Computed values

Task: estimate the r²SCAN result for SnGa₃Rh₆Mn₂Zr₂ [R3m, rhombohedral].
Answer: net spin moment 0.01 μB per atom

Task: estimate the r2SCAN+rVV10 result for NbBiO₄ [P2₁/c, monoclinic].
Answer: V/N 14.0 A^3/atom
In experiments on NbBiO4 (P-1), the volume is 13.55 Å³/atom (diffraction).

Q: What does r²SCAN give for Os₃Zr₃HfSi₂ [P-62m, hexagonal]?
A: The V/N is 17.3 A^3/atom.

Task: estimate the HSE result for B2O3 [P1].
Answer: calculated band gap Eg 8.33 eV
Measurements on B2O3 (phase not stated) find a band gap of 9.0 eV.

Task: estimate the r²SCAN result for a (120)-oriented VZnN₂ surface [Pna2₁, orthorhombic].
Answer: work function 3.91 eV

Task: estimate the r²SCAN result for Co₂Mo₂Zr₃Si₂ [P2₁/m, monoclinic].
Answer: net spin moment 0.00 μB per atom

Q: What does r²SCAN give for TaN [P-6, hexagonal]?
A: The G is 226 GPa and the elastic modulus is 556 GPa.
When TaN (hexagonal) is measured, the Young's modulus is 590 GPa.

Task: estimate the r²SCAN result for RuCuO₂ [P2₁/m, monoclinic].
Answer: net spin moment 0.00 μB per atom

Q: What does HSE give for BaLi₂I₄ [I422, tetragonal]?
A: The calculated smallest direct band-gap energy Eg,dir is 4.65 eV.

Task: estimate the r2SCAN+rVV10 result for NbGaSbO₅ [C2/c, monoclinic].
Answer: formation energy -2.21 eV/atom

Q: What does r²SCAN give for CdHg₂O₂ [C2/m, monoclinic]?
A: The V/N is 17.2 A^3/atom.

Q: What does r²SCAN give for a (102)-oriented C11b NbSi₂ surface?
A: The work function is 4.57 eV.
Experimentally, NbSi2 (P6222) has a work function of 4.2 eV.

Task: estimate the PBEsol+DMFT at 600 K with a fixed double counting result for TiW7 [Im-3m].
Answer: magnetic-ion character at the poorer band edge in DMFT, set to 0 if gapless or if a wide band determines the gap 0.00 %

Task: estimate the r²SCAN result for Nb₂FeMnCa₂Sr₂O₁₁F [Cc, monoclinic].
Answer: density 4.95 g/cm³ and cohesive energy Ec 5.98 eV/atom

Task: estimate the r²SCAN result for Ti5Co2B12 [Immm].
Answer: calculated band gap Eg 0.00 eV

Q: What does r²SCAN give for GaInO [P2₁/c, monoclinic]?
A: The net spin moment is 0.00 μB per atom.